Simulation summary

SO$_2$ (sulphur dioxide) (Aea2, orthorhombic) was studied in HSE06+D3 (remark: doubtful: two programs disagree under rVV10), where its unit-cell edge length b equals 5.953 Å and its unit cell dimension c equals 6.277 Å. In experiments on it, a = 6.07, b = 5.94, c = 6.14 Å (143 K, diffraction, on the paper's own axes).
Within DFT-HSE06, orthorhombic tungsten(VI) oxide (Pbcn, orthorhombic) (uniaxial strain ε = -0.5% along [100]) (remark: doubtful: the cells may differ in a second way, such as a distortion that only some of them made, so their differences needn't come from the stated change) is found to have a unit-cell edge length b of 7.741 Å, a unit cell dimension c of 7.611 Å, a theoretical density of 6.941 g/cm³, a distance from tungsten to the closest atom in its first coordination shell of 1.758 Å and a maximum first-shell bond length around tungsten of 2.128 Å. When unstrained WO3 (orthorhombic, Pbcn) is measured, the density is 7.16 g/cm³ (298 K).
PSF$_3$ (thiophosphoryl fluoride) (Pmn2$_1$, orthorhombic) was studied in HSE06+D3, where its unit-cell edge length b equals 5.973 Å, its theoretical density equals 2.017 g/cm³, its average distance from each atom to its closest neighbor equals 1.602 Å, its distance from phosphorus to the closest atom in its first coordination shell equals 1.538 Å and its maximum first-shell bond length around phosphorus equals 1.538 Å.
Within DFT-PBEsol, CsRbAu$_2$Cl$_2$F$_4$ (Cm, monoclinic) is found to have a unit-cell edge length b of 6.392 Å, a unit cell dimension c of 8.596 Å, a theoretical density of 4.907 g/cm³, an average distance from each atom to its closest neighbor of 2.246 Å and an interaxial angle β in the conventional cell of 113.6 degrees.